* LaMn4Si2 [Cmmm], no spin: DFT (r2SCAN) volume 14.7 Å³ per atom
* ordered Mg0.5Hg0.5O [R-3m]: r2SCANh volume 13.2 Å³ per atom
* TbNi4Si [Cmmm]: DFT (r2SCAN) volume 13.3 Å³ per atom
* NbRh [P4/mmm]: DFT (r2SCAN) volume 15.6 Å³ per atom [experiment: volume 15.38 Å³/atom (diffraction)]
* NbPdGe [Pnma]: DFT (r2SCAN) volume 15.9 Å³ per atom
* RbScSe2 [R-3m]: r2SCAN+rVV10 volume 27.1 Å³ per atom
* Ba5Sb2O2 [Cc]: DFT (r2SCAN) volume 35.4 Å³ per atom
* alpha-lithium aluminate [R-3m]: r2SCAN+rVV10 volume 7.9 Å³ per atom [experiment: LiAlO2 (P41212): volume 10.43 Å³/atom (345 K, diffraction)]
* SrMg2Pd [Cmcm]: DFT (r2SCAN) volume 25.3 Å³ per atom
* W3Re [Fm-3m]: DFT-PBEsol volume 15.4 Å³ per atom
* Fe3Co3Si2 [R3m]: r2SCAN+rVV10 volume 10.8 Å³ per atom
* CsTl5Bi2 [Immm]: DFT (r2SCAN) volume 37.3 Å³ per atom
* Ag8Hg3Sn4ReSe16 [P1]: r2SCAN+rVV10 volume 27.0 Å³ per atom
* Hg3W2O9 [P21/m]: hybrid DFT (HSE06) volume 21.0 Å³ per atom
* Mg2In2Te5 [C2], no spin: r2SCAN+rVV10 volume 34.9 Å³ per atom
* rhombohedral Bi2Te3 [R-3m]: DFT (r2SCAN) volume 36.5 Å³ per atom [experiment: volume 33.87 Å³/atom (diffraction)]
* V6GaSn [Pm-3]: DFT (r2SCAN) volume 14.9 Å³ per atom
* Mn2O3 [Pbca]: r2SCAN+U volume 10.6 Å³ per atom [experiment: volume 10.43 Å³/atom (diffraction)]
* SrMg2F6 [P-31m]: DFT (r2SCAN) volume 13.6 Å³ per atom
* Nb7Ni6 μ phase: DFT (r2SCAN) volume 14.3 Å³ per atom
* HgSb4Te7 [P-3m1]: HSE06+D3 volume 29.6 Å³ per atom
* ErPdSn [P-62m], no spin: DFT (r2SCAN) volume 21.2 Å³ per atom
* ordered Sr0.5Ca0.5O2 [P4/mmm]: DFT (r2SCAN) volume 13.0 Å³ per atom
* Ag4CdGe2S7 [Cc]: r2SCAN+rVV10 volume 22.2 Å³ per atom [experiment: volume 22.37 Å³/atom (diffraction)]
* CuBiSbAs [P4/mmm]: DFT (r2SCAN) volume 23.2 Å³ per atom
* antiferrodistortive strontium titanate: hybrid DFT (HSE06) volume 11.8 Å³ per atom [experiment: volume 11.84 Å³/atom (diffraction)]
* Ag3SbSe3 [R3c]: r2SCAN+rVV10 volume 24.1 Å³ per atom
* W4B3 [Pc]: DFT (r2SCAN) volume 11.4 Å³ per atom
* Y3Ir7B2 [R-3m]: DFT (r2SCAN) volume 15.7 Å³ per atom
* Pb2Ti3O8 [C2/m]: hybrid DFT (HSE06) volume 14.2 Å³ per atom
* Ba3OTe2 [Pnma]: r2SCAN+rVV10 volume 36.3 Å³ per atom
* Co3Os [Fm-3m]: DFT (r2SCAN) volume 12.2 Å³ per atom